compound; symmetry; case; experiment; theory; volume per atom [Å3/atom]
Ca₂TiTaO₆; P4/mmm; -; -; PBE; 12.5
TaNbP₂; Imm2; -; -; PBE; 15.9
Be₂Cr; Fd3̄m; at a pressure of 9 GPa; -; r2SCAN; 8.3
Al₂PAs; P3m1; +2% biaxial strain parallel to (0001); -; PBE; 22.8
PbS2O5; P21/c; +3% biaxial strain in the (001) plane; -; PBEsol; 15.6
beta-CsCl; -; -; volume 43.24 Å³/atom (diffraction); PBEsol+D3(BJ); 38.9
NiAgAl2; R3m; +3% biaxial strain in the (0001) plane; -; PW91; 15.6
ZrTi₂VO₈; Cm; -; -; PBEsol; 12.4
Y₂OTe₂; P6̄m2; uniaxial strain ε = +1% along [0001]; -; r2SCAN; 28.0
NaAgO; P4₂/mmc; -; NaAgO (I-4m2): volume 17.37 Å³/atom (diffraction); PBEsol; 14.6
CoIr2; P-3m1; +3% biaxial strain in the (0001) plane; -; PET-OMat-S (machine-learned potential); 14.1
MoReS₄; R3m; at a pressure of 1.5 GPa; -; rev-vdW-DF2; 17.1
C15 ZrZn2; Fd-3m; -; volume 16.86 Å³/atom (diffraction); SevenNet-0 (machine-learned potential); 17.0
elpasolite Cs₂LiYCl₆; Fm3̄m; at a pressure of 6 GPa; Cs2LiYCl6 (Fm-3m) at ambient pressure: volume 28.82 Å³/atom (diffraction); r2SCAN; 24.5
TiNiGe; Pnma; -; -; LDA; 13.2
ReSTe; R3m; +1% biaxial strain parallel to (0001); unstrained ReSTe (F-43m): volume 21.19 Å³/atom (diffraction); PBE+D3(BJ); 20.0
KLaNBr; R3m; -; -; PBEsol; 24.7
YSc2AlN4; Cm; -0.75% biaxial strain in the (100) plane; -; r2SCAN; 11.5
NaSbSTe; Pmm2; at a pressure of 6 GPa; -; PBE; 23.8
Cd₃S₂Se; I4̄m2; -; -; PBE; 27.7
In₄Al₂N₅P; P3m1; -; -; MACE-MPA-0 (machine-learned potential); 15.7
Ag₃In₄; I4/mmm; -1.5% biaxial strain parallel to (001); -; LDA; 19.6
InSb; P4/nmm; -; InSb (F-43m): volume 33.85 Å³/atom (diffraction); optB88-vdW; 28.7
Cu6Sb3As; R-3m; -; -; PBEsol; 19.6